Ni3Sn (Pmmn) was studied in r2SCAN, where its volume equals 13 Å³ per atom. Experiment gives Ni3Sn (Fm-3m) a volume of 13.37 Å³/atom (diffraction).

Within r2SCAN, NiMo6Te8 (P1, #1) is found to have a volume of 25 Å³ per atom.

Zn2Co3O8 (P4332, #212) was studied in r2SCAN, where its volume equals 10 Å³ per atom.

Within r2SCAN, YAsO3 (R3m) is found to have a volume of 17 Å³ per atom.

Within r2SCAN+rVV10, YInSe2 (R-3m, #166) is found to have a volume of 28 Å³ per atom.

KTaO3 (Pm-3m, #221) was studied in HSEsol, where its volume equals 12 Å³ per atom. Experimentally, KTaO3 (Pm-3m) has a volume of 12.69 Å³/atom (298 K, diffraction).

BaVN2 (Cmce) was studied in r2SCAN, where its volume equals 17 Å³ per atom.

Y24Al7ReO48 (P1) was studied in r2SCAN, where its volume equals 13 Å³ per atom.

Within r2SCAN, Mn2FeSi (F-43m, #216) is found to have a volume of 11 Å³ per atom.

Ag7CuMg16Al8Te32 (I-42m) was studied in HSEsol, where its volume equals 31 Å³ per atom.

ordered Zr0.125Ti0.875NbSbO6 (P1, #1) was studied in r2SCANh, where its volume equals 12 Å³ per atom.

Mn2Fe3Ge (P63/mmc, #194) was studied in r2SCAN, where its volume equals 13 Å³ per atom.

Within r2SCAN+rVV10, Cs2GeO2Se (P21/c, #14) is found to have a volume of 27 Å³ per atom.

ScGe3 (Cmcm, #63) was studied in r2SCAN+rVV10, where its volume equals 18 Å³ per atom.

Rb2MoSe4 (Pnma) was studied in r2SCAN+rVV10, where its volume equals 33 Å³ per atom.

LaRh2Al2 (P4/nmm, #129) was studied in r2SCAN, where its volume equals 19 Å³ per atom.

Within HSE06, ordered Hf0.75Ti0.25O2 (I-42m, #121) is found to have a volume of 11 Å³ per atom.

Within r2SCAN, Na2PbIn2O6 (C2/m, #12) is found to have a volume of 14 Å³ per atom.

Hf2PdSb3 (P-4m2, #115) was studied in r2SCAN, where its volume equals 22 Å³ per atom.

Within r2SCAN, LiTi7Al24 (P4/mmm, #123) is found to have a volume of 16 Å³ per atom.

Within r2SCAN, Cu16Hg7ReSi8Te24S8 (Cm, #8) is found to have a volume of 25 Å³ per atom.

Within r2SCAN, Hf2Pd3Zn (P-3m1) is found to have a volume of 17 Å³ per atom.

ScHfSb (P4/nmm, #129) was studied in r2SCAN, where its volume equals 23 Å³ per atom.

ZrGeTe3 (R-3, #148) was studied in r2SCAN+rVV10, where its volume equals 30 Å³ per atom.

CuAu-ordered Ga0.5Al0.5As was studied in r2SCAN+rVV10, where its volume equals 23 Å³ per atom.

Within r2SCAN, Mg2Pt3B (P4332) (no spin) is found to have a volume of 14 Å³ per atom.

Tl2MgSnSe4 (I-42m, #121) was studied in r2SCAN+rVV10, where its volume equals 28 Å³ per atom.

CePdIn4 (Cmcm) was studied in r2SCAN+rVV10, where its volume equals 23 Å³ per atom.

Within r2SCAN, K2B4O7 (P-1) is found to have a volume of 12 Å³ per atom. In the lab, it shows a volume of 11.92 Å³/atom (diffraction).

Within r2SCAN, Ba16Al31BO64 (P1, #1) is found to have a volume of 15 Å³ per atom.

W2O2(PO4)(P2O7) (P21/c, #14) was studied in r2SCAN+U, where its volume equals 16 Å³ per atom.

monoclinic FeAsO4 (P21/c, #14) was studied in r2SCAN+U, where its volume equals 13 Å³ per atom. Experimentally, FeAsO4 (P21/c) has a volume of 12.36 Å³/atom (diffraction).